Computed values

- GaFeCr2 (space group F-43m, cubic): PET-OMat-S (machine-learned potential) modulus of rigidity (Hill average) 68.69 GPa, VRH-averaged elastic modulus E 176.8 GPa, elastic stiffness c11 188.6 GPa, elastic stiffness c12 113.3 GPa, elastic stiffness c44 102.7 GPa, Poisson's ratio (Hill) 0.287
- Ca3WO6 (space group P21/c), +2.4% uniaxial strain along [100]: DFT-PBEsol conduction-band effective mass 1.07 mₑ
- 2H-InAs, +0.8% biaxial strain parallel to (10-10): hybrid DFT (HSE06) calculated lowest direct bandgap 0.356 eV, strain energy per atom 1.612 meV atom⁻¹, average of the two in-plane principal stresses (tension taken as positive) 0.944 GPa [observed: InAs (wurtzite, P63mc): band gap 0.48 eV (nanostructure, 10 K, polarized photocurrent spectroscopy)]
- In (space group R-3m, rhombohedral): r2SCAN+SOC density of states within about 0.2 eV of the Fermi energy 0.459 states/eV per atom, mean carrier speed at the Fermi energy 12.44 10⁵ m/s
- CsGeO6Br (space group P312, trigonal): MACE-MPA-0 (machine-learned potential) minimum optical phonon frequency ω_min at the Γ point (imaginary modes negative) 40.09 1/cm
- Co2Mn (space group Fd-3m, cubic), in the TiCo2 lattice: WC density of states within about 0.2 eV of the Fermi energy 1.127 states/eV per atom, near-E_F spin polarization -54.58 %, highest spin magnetic moment among all atomic sites 3.288 μB
- W2Mo2STe7 (space group P3m1): r2SCAN+rVV10 atomic volume 24.7 Å³/atom
- TlIn3Pt4 (space group Fmmm, orthorhombic): PET-OMAD-S (machine-learned potential) (remark: doubtful: it relaxed to a cell whose proportions differ from the given one's by over 8%) minimum optical phonon frequency ω_min at the Γ point (imaginary modes negative) 44.55 1/cm
- CmCl3 (space group P63/m, hexagonal): DFT-PBEsol cell length a 7.340 angstrom, cell length c 4.122 angstrom, ρ_calc 6.103 g/cm³, average nearest-neighbor distance ⟨d_NN⟩ 2.826 angstrom, minimum first-shell distance around Cm 2.826 angstrom, distance from curium to its farthest first-shell neighbor 2.897 angstrom
- AlInIr2Ti2Mg2 (space group P-4m2, tetragonal): GW (G₀W₀@PBEsol) calculated lowest direct bandgap 1.322 eV, median of the energy distribution of optical transitions 2.940 eV
- ZnCuPt2 (space group I4/mmm, tetragonal): PET-OMAD-S (machine-learned potential) (remark: without LO-TO splitting) top zone-centre optical mode 219 1/cm
- Ni4Pd3Pt (space group I4/mmm, tetragonal): DFT (r2SCAN) net magnetization 0.62 μB per atom